## NiFeB in #38, +0.5% uniaxial strain along [001]
DFT-PBE results
volume: 8.9 Å³/atom

## MoV3O8 in C2/m, -0.75% biaxial strain in the (001) plane
DFT-r2SCAN results
longest distance from V to its first shell of neighbours: 1.970 Å
strain normal to the (001) plane: 0.879 %

## yttrium tantalate in #31
DFT (LDA) results
remark: doubtful: it includes the strain energy of another functional's geometry
energy of formation: -3.41 eV/atom
experimental value: YTaO4 (M' monoclinic, P2/c): formation enthalpy -2067 kJ/mol, or -3.571 eV/atom (powder, 298 K, oxide melt solution calorimetry with literature oxide enthalpies)

## SbGaN2 in #160
MACE-MPA-0 (machine-learned potential) results
remark: without LO-TO splitting
top optical phonon: 475 cm-1

## Pt3Fe in Pm-3m, on the lattice of Co3Fe
DFT-PBE results
mean distance to the nearest neighbour: 2.505 Å
mean distance from the Pt site to its 12 nearest neighbours: 2.505 Å

## CdHgPBr in Pmm2, at 8 GPa
GW (G₀W₀@PBE) results
calculated smallest direct gap: 2.357 eV

## tin dioxide in #154
DFT-PBE results
energy of formation: -1.12 eV/atom
experimental value: SnO2 (tetragonal, P42/mnm): formation enthalpy -580.7 kJ/mol (298 K)

## Al2YLaO6 in #121
DFT-PBEsol results
mean electron mass: 0.63 m_e

## MgZn3O4 in Cc, -1% biaxial strain in the (001) plane
DFT-r2SCAN results
mean electron mass: 0.25 m_e

## Pb3CdTe4 in Imma
DFT (LDA) results
remark: doubtful: the gap is so narrow that the bands may be crossed or inverted
calculated band gap: 0.02 eV

## CsCl-type RhIn in #221
PET-MAD-S 1.6 (machine-learned potential) results
longitudinal speed of sound in a polycrystal: 4.354 km/s
transverse speed of sound in a polycrystal: 2.133 km/s
elastic Debye temperature: 280.2 K

## In2ZnY2Li in #187
PET-OMat-S (machine-learned potential) results
lowest optical phonon at the zone centre (negative if imaginary): -52.71 cm⁻¹